Computed values

Task: estimate the GW (G0W0 from PBE) result for lanthanum scandate (LaScO3) in P63/mmc.
Answer: calculated energy gap 5.09 eV
When LaScO3 (Pnma) is measured, the band gap is 6.0 eV (onset of optical conductivity).

Q: What does revTPSS give for BiAsO4 in I-4?
A: The calculated energy gap is 3.50 eV.

Task: estimate the PBE result for Hf2Zr2CN3 in R-3m (-1.5% (0001) biaxial strain).
Answer: calculated energy gap 0.00 eV

Task: estimate the PBE result for IrCu7 in P4/mmm.
Answer: calculated energy gap 0.00 eV